## Zn3Al2GeSe8 [P-4]
r2SCAN+rVV10 results
volume: 23.5 Å³/atom

## ordered Ta0.5Nb0.5S2 [Pm]
r2SCAN+rVV10 results
volume: 19.7 Å³/atom

## Ba3BeO3(O2) [Pma2]
DFT (PBEsol) results
volume: 17.4 Å³/atom

## CaOsSi2 [Cmcm]
DFT (r2SCAN) results
volume: 18.6 Å³/atom

## LiAlSi2As4 [P-42c]
DFT (r2SCAN) results
volume: 21.6 Å³/atom

## CaCuAl [Pbcm]
DFT (r2SCAN) results
volume: 19.9 Å³/atom

## Ga2HfSe4 [P3m1]
hybrid DFT (HSE06) results
volume: 28.3 Å³/atom

## BaSc8SnSb4Te5 [P2/m]
DFT (r2SCAN) results
volume: 29.3 Å³/atom

## Nb2WMoO11 [P21/m]
r2SCAN+rVV10 results
volume: 13.0 Å³/atom

## TiInB [P-6m2]
DFT (r2SCAN) results
volume: 15.1 Å³/atom

## TiNbN2 [P4/mmm]
DFT (r2SCAN) results
volume: 10.2 Å³/atom

## CsCl-type TiTc
DFT (r2SCAN) results
volume: 14.8 Å³/atom
experimental value: volume = 15.04 Å³/atom (diffraction)

## Mg2Ti3Nb4N9 [Fm-3m]
DFT (r2SCAN) results
volume: 10.2 Å³/atom

## Ti5Sn4 [P63/mcm]
DFT (r2SCAN) results
volume: 19.0 Å³/atom

## CaZrGe [P4/nmm]
DFT (PBEsol) results
volume: 23.9 Å³/atom

## GaSi3C3N [Pm]
DFT (r2SCAN) results
volume: 10.5 Å³/atom

## B3AsP2 [Cmc21]
DFT (r2SCAN) results
volume: 12.3 Å³/atom

## Pd2Cu8AgAu13 [P4mm]
DFT (r2SCAN) results
volume: 15.3 Å³/atom

## MgRh2S4 [Fd-3m]
r2SCAN+rVV10 results
volume: 18.3 Å³/atom

## Nb4Ge4Sb3Te [P4mm]
DFT (r2SCAN) results
volume: 19.3 Å³/atom

## Sm2Mg2NiCuBi4 [R3m]
HSE06+D3 results
volume: 24.1 Å³/atom

## NdYMgSiO6 [P21]
DFT (r2SCAN) results
volume: 10.6 Å³/atom

## RhIn [P4/mmm]
r2SCAN+rVV10 results
volume: 16.2 Å³/atom
experimental value: RhIn (Pm-3m): volume = 16.32 Å³/atom (diffraction)

## Cs3Sc8Zr4O8N8 [Cm]
r2SCAN+rVV10 results
volume: 14.1 Å³/atom